Simulation summary

Q: What does GFN1-xTB (tight binding) give for TaMo3Se8 [Imm2] (+0.5% biaxial strain in the (010) plane)?
A: The mean atomic volume is 20 Å^3/atom.

Task: estimate the PET-OMat-S (machine-learned potential) result for monoclinic ordered Sn0.5GeSi1.5N4 [C2/m, monoclinic].
Answer: Voigt–Reuss–Hill shear modulus 184.7 GPa and E_VRH 437.2 GPa

Task: estimate the MACE-MPA-0 (machine-learned potential) result for Hf3ZrO8 [Amm2] (+3.6% shear strain between [010] and [100]).
Answer: elastic strain energy 8.103 meV atom⁻¹ and σ_shear 6.313 GPa

Task: estimate the DFT (PBEsol) result for zinc-blende InSb [F-43m].
Answer: a 6.520 Å, density 5.670 g/cc, mean nearest-neighbor separation 2.823 Å and minimum nearest-neighbour distance for In 2.823 Å
When it is measured, a = 6.479 Å (sphalerite, 298 K) and the density is 5.775 g/cm³ (cubic, 300 K).

Task: estimate the PET-MAD-S 1.6 (machine-learned potential) result for an atomically thin sheet of WSSe (under an in-plane biaxial strain of +1.6%).
Answer: lowest zone-centre optic mode frequency (negative when imaginary) 186.5 cm^-1

Q: What does DFT (PBEsol) give for orthorhombic HfSi [Cmmm, orthorhombic]?
A: The mean atomic volume is 17 Å^3/atom.
Experiment gives HfSi (Pnma) a volume of 16.97 Å³/atom (diffraction).

Task: estimate the HSE06@PBE result for an atomically thin sheet of SnSe.
Answer: computed min. direct gap 1.333 eV

Q: What does GFN1-xTB (tight binding) give for beta-tin Si [I41/amd] (+2% biaxial strain in the (001) plane)?
A: The lowest zone-centre optic mode frequency (negative when imaginary) is 120.8 cm^-1.

Q: What does vdW-DF-cx give for rhombohedral SrCsF3 [R-3c, rhombohedral]?
A: The ΔHf is -3.7 eV atom⁻¹.

Q: What does DFT (PBEsol) give for trigonal MoZr2N3 [P-3m1, trigonal] ([0001] axis strained uniaxially by -0.8%)?
A: The mean atomic volume is 11 Å^3/atom.

Task: estimate the r2SCAN meta-GGA result for orthorhombic GeSi2O6 [C222, orthorhombic] (+1.6% (001) biaxial strain, out-of-plane dimension fixed).
Answer: computed min. direct gap 5.327 eV

Q: What does DFT-LDA give for rhombohedral ordered ScIn0.5Al0.5O3 [R3, rhombohedral]?
A: The harmonic mean of the directional hole effective masses is 1.624 m₀.